LDA run on GeBi3SbS7 (P3m1) finished: volume = 23.2 Å³/atom
PET-MAD-S 1.6 (machine-learned potential) run on cubic PbTiO3 (Pm-3m) finished: volume = 12.2 Å³/atom; vs measured: PbTiO3 (P4mm): volume 12.63 Å³/atom (diffraction)
PET-OMAD-S (machine-learned potential) run on LuAlSn (Imma) finished: volume = 21.9 Å³/atom
LDA run on FeB-type hafnium monosilicide (Pnma) finished: volume = 16.4 Å³/atom; vs measured: volume 16.97 Å³/atom (diffraction)